Computed values

formula & space group & case & functional & remark & calculated energy gap [eV] & experiment \\
\hline
rutile MgF$_2$ & - & - & HSE06 & - & 9.52 & band gap = 12.0 eV \\
Pt$_3$PdSi$_4$ & Pmc2$_1$ & -1% [100] uniaxial strain & PBE & - & 0.00 & - \\
CdGa$_2$O$_4$ & R3m & [1$\bar{1}$00]–[0001] shear strain: +1.5% & HSE06@PBE & - & 2.99 & unstrained CdGa2O4 (Fd-3m): band gap = 3.5 eV (powder, diffuse reflectance) \\
hexagonal Gd2O3 & P-3m1 & - & LDA (VWN) & - & 2.75 & Gd2O3 (Ia-3): band gap = 5.2 eV \\
α-GaPO$_4$ & - & -2.4% biaxial strain parallel to (0001) & HSE06@PBE & - & 6.39 & unstrained GaPO4 (P3121): band gap = 7.1 eV \\
In$_2$AlAsSb$_2$ & P3m1 & -1.6% biaxial strain parallel to (0001) & PBEsol & - & 0.00 & - \\
LiMn2O3 & C2/c & +3% biaxial strain in the (100) plane & PW91 & not the ground state & 0.00 & - \\
Mg$_5$Cd$_2$O$_7$ & I4/mmm & - & PBE & - & 1.19 & - \\
Si$_2$GeO$_6$ & C2 & +1.6% biaxial strain parallel to (001) & GLLB-SC & - & 8.16 & - \\
rock-salt ZnO & Fm-3m & - & GW (G₀W₀@PBE) & - & 2.32 & ZnO (phase not stated): band gap = 3.4 eV (bulk, experimental value) \\
hexagonal GaP & - & - & GW (G₀W₀@PBEsol) & - & 2.00 & GaP (P63mc): band gap = 2.19 eV (nanostructure, film, 10 K, photoluminescence excitation) \\
CsAlO$_2$ & Fd$\bar{3}$m & -1% biaxial strain parallel to (001) & HSE06@PBE & - & 6.27 & - \\
PbCaF$_4$ & R$\bar{3}$m & - & HSE06@PBE & - & 5.85 & - \\
double perovskite BiCs₂F₆Na & - & - & HSE06 & - & 6.46 & - \\
zinc-blende CdTe & - & -1% biaxial strain parallel to (110) & LDA & - & 0.48 & unstrained CdTe (F-43m): band gap = 1.56 eV (bulk) \\
ordered Ta$_{0.5}$Nb$_{0.5}$WO$_4$ & Pm & [001] axis strained by +3%, remaining dimensions unchanged & PBEsol & - & 0.00 & - \\
NbMoN$_2$ & P$\bar{6}$m2 & - & TPSS & - & 0.00 & - \\
Sn2SSe & Cm & - & HSE06@PBE & doubtful & 1.16 & - \\
SnGeSe2 & - & sheet, +3.2% uniaxial strain in its plane, at right angles to a shortest lattice vector & PBEsol & doubtful: the k-points may have missed a band edge, or a crossing of bands & 0.72 & - \\
fluorite-type VH$_2$ & - & - & PBE & - & 0.00 & - \\
CaPbSn$_2$O$_6$ & Pmm2 & - & HSE06 & - & 3.08 & - \\
Cd3ZnS4 & P-43m & on the lattice of Cd3ZnSe4 & PBEsol+D3(BJ) & - & 0.94 & - \\
BN & - & sheet & HSE06 & - & 5.62 & - \\
PbCdS2 & R3m & - & PBE & - & 1.38 & - \\
MoSSe & P$\bar{6}$m2 & - & HSE06 & - & 1.14 & MoSSe (P3m1): optical gap = 1.78 eV (film, 1 layer, 0 K, photoluminescence of the neutral exciton) \\
Ag$_7$Cd & Cmmm & (010) biaxial strain, ε$_∥$ = +2%, ε$_⊥$ = 0 & LDA & - & 0.00 & - \\
Mg2AsBr & P3m1 & - & LDA & - & 0.00 & - \\
ordered Mg$_{0.5}$Zn$_{0.5}$O & R3m & -1.2% [11$\bar{2}$0] uniaxial strain & HSE06@PBE & - & 3.32 & Mg0.5Zn0.5O (alloy): band gap = 4.5 eV (film) \\
body-centered tetragonal C & - & - & r2SCAN & - & 2.66 & C (diamond, Fd-3m): band gap = 5.48 eV (CVD) \\
tetragonal HfO$_2$ & - & 8 GPa & PBEsol & - & 4.50 & HfO2 (phase not stated) at ambient pressure: band gap = 5.8 eV (approximate value) \\
In$_6$Se$_5$S & - & two-dimensional structure, isotropic in-plane strain of +1% & MS2 & - & 1.72 & - \\
Mg3PbF8 & Pm-3m & - & LDA (VWN) & - & 3.97 & - \\